Computed values

Formula  Space group  Theory  Remark  Highest zone-center phonon frequency [cm-1]  experiment
tetragonal potassium tetrafluoroaurate  I4/mcm  r2SCAN meta-GGA  without LO-TO splitting  585  -
hexagonal YCo$_3$Ga$_2$  P6/mmm  r2SCAN meta-GGA  without LO-TO splitting  290  -
monoclinic nickel metavanadate  C2/c  r²SCAN+U  without LO-TO splitting  973  -
LaCo3O6  C2/m  r²SCAN+U  without LO-TO splitting  657  -
cubic cesium silver bismuth bromide  Fm$\bar{3}$m  r²SCAN+rVV10  has imaginary modes; without LO-TO splitting  182  highest zone-centre phonon = 175 cm⁻¹ (single crystal, Raman spectroscopy at 532 nm)
orthorhombic ordered BaSe$_{0.8}$S$_{0.2}$  Immm  r²SCAN+rVV10  without LO-TO splitting  198  -
cubic Mg$_6$Ni$_{16}$As$_7$  Fm$\bar{3}$m  r2SCAN meta-GGA  without LO-TO splitting  306  -
tetragonal distrontium rhodate  I4/mmm  r2SCAN meta-GGA  has imaginary modes; without LO-TO splitting  625  -